crystal; symmetry; case; functional; result; lab value
tetragonal ordered Mg0.5Zn0.5O; P4/mmm; -2.25% biaxial strain in the (100) plane; revPBE+D3(BJ); computed band gap 1.71 eV; Mg0.5Zn0.5O (alloy, P63mc): band gap = 4.5 eV (film)
tetragonal strontium aluminum hafnium oxide SrAl2HfO6; I-42m; -; SevenNet-l3i5 (machine-learned potential); volume 10.3 Å³ per atom; -